Simulation summary

Within DFT-PBE, ZrGe2SiO8 (space group Cmmm) is found to have a calculated band gap of 1.94 eV.

fluorite-type LuH2 was studied in optB88-vdW, where its mean atomic volume equals 10.4 A^3/atom. Experiment gives LuH2 (Fm-3m) a volume of 10.62 Å³/atom (diffraction).

Mg6HgSn (space group P4/mmm) was studied in DFT-PBE, where its unit cell dimension a equals 4.435 Å, its c lattice constant equals 9.004 Å, its density ρ equals 4.361 g/cm³ and its ⟨dNN⟩ equals 3.133 Å.

Ag2I3 (space group R-3c) was studied in GFN1-xTB (tight binding), where its mean atomic volume equals 32.3 A^3/atom.

MgPb2TeO6 (space group Fm-3m) ((001) biaxial strain, ε = +1.5%) was studied in DFT-PBEsol, where its lowest zone-centre optic mode frequency (negative when imaginary) equals -126.5 cm^-1.

Within PET-OMAD-S (machine-learned potential), LaNbO4 (space group I4_1/a) ((001) biaxial strain, ε = +1%) is found to have a mean atomic volume of 14.3 A^3/atom. As measured, unstrained LaNbO4 (C2/c) has a volume of 13.95 Å³/atom (diffraction).

SnTe2 (space group Fd-3m) was studied in DFT-PBEsol, where its D(E) averaged from about 0.4 eV below to about 0.4 eV above EF equals 0.640 states/eV per atom.

PbCd3Se2Te2 (space group Pm) (-1.6% biaxial strain in the (010) plane) was studied in DFT-PBE, where its calculated minimum direct band gap equals 1.024 eV.

Ni (space group I4/mmm) was studied in MACE-MPA-0 (machine-learned potential), where its mean atomic volume equals 10.9 A^3/atom. In experiments on Ni (Fm-3m), the volume is 10.94 Å³/atom (diffraction).

Within DFT-PBEsol, EuIn2As2 (space group P6_3/mmc) (uniaxial strain ∥ [1-100]: +2%) is found to have a maximum atom-resolved spin moment of 6.764 μB, an energy relative to the unstrained structure of 2.268 meV/atom and a longitudinal stress in uniaxial tension (+) or compression (−) of 1.373 GPa.

Te-I was studied in DFT (LDA), where its c44 equals 52.99 GPa, its Poisson's ratio (Voigt–Reuss–Hill average) equals 0.243, its polycrystalline P-wave velocity equals 3.424 km s⁻¹, its vt (polycrystal) equals 1.994 km s⁻¹ and its Debye temperature derived from elastic moduli equals 209.6 K. In the lab, it shows a C44 of 31.3 GPa (single crystal, 295 K, sound velocity), a Poisson's ratio of 0.33 (hexagonal), a longitudinal speed of sound of 2610 m/s (hexagonal, 293 K), a transverse speed of sound of 1.41 km/s (polycrystal, 98% dense, ultrasonic pulse-echo) and a Debye temperature of 153 K (trigonal).

Within DFT-PBE, stishovite (SiO2) (space group P4_2/mnm) is found to have a mean atomic volume of 8.0 A^3/atom. When it is measured, the volume is 7.77 Å³/atom (diffraction).

CrMoN2 (space group P6_3/mmc) (P-3m1-ordered, unlike-pair fraction 25%) was studied in DFT-PBE (remark: doubtful), where its D(E) averaged from about 0.4 eV below to about 0.4 eV above EF equals 0.635 states/eV per atom and its E_rel (reference: P3m1 ordering, 12% unlike pairs) equals 15.20 meV/atom.

Ta3NbO8 (space group P2/m) was studied in PET-OMat-S (machine-learned potential), where its bulk elastic modulus equals 236 GPa.

ordered InAs0.5Sb0.5 (space group Pmc2_1) was studied in DFT-PBE, where its mean atomic volume equals 33.0 A^3/atom.

Within DFT-r2SCAN, Sn6SiC5 (space group Cm) is found to have a Sn-site bond distance averaged over the first neighbor shell of 2.440 Å.

Within DFT (LDA), FeAsS (space group P2_1/c) ((100) biaxial strain, ε = -1%) is found to have a conduction-band effective mass of 2.54 m_e.

Within DFT-HSE06, PbSrTi2O6 (space group P-6m2) is found to have a calculated minimum direct band gap of 3.121 eV.

Pt2Si (space group I4/mmm) was studied in DFT-PBE, where its lowest zone-centre optic mode frequency (negative when imaginary) equals 128.4 cm^-1.

GeSi5 (space group Cm) ((001) biaxial strain, ε = -1.2%) was studied in Tersoff (force field), where its mean atomic volume equals 22.1 A^3/atom.

Within PBE0@PBE, ordered Sn0.2Si0.8C (space group P3m1) ((0001) biaxial strain, ε = +0.8%) is found to have a calculated band gap of 2.20 eV.

AlGe2TaO6 (space group Fm-3m) (P = 8 GPa) was studied in PBE0@PBE, where its calculated minimum direct band gap equals 3.766 eV.

Within DFT-PBEsol, SrCdSnH2 (space group P3m1) is found to have an E_f of -0.34 eV/atom.

19H-SiC was studied in GFN1-xTB (tight binding), where its conduction-band effective mass equals 0.62 m_e. When SiC (phase not stated) is measured, the electron mass is 0.6 m_e.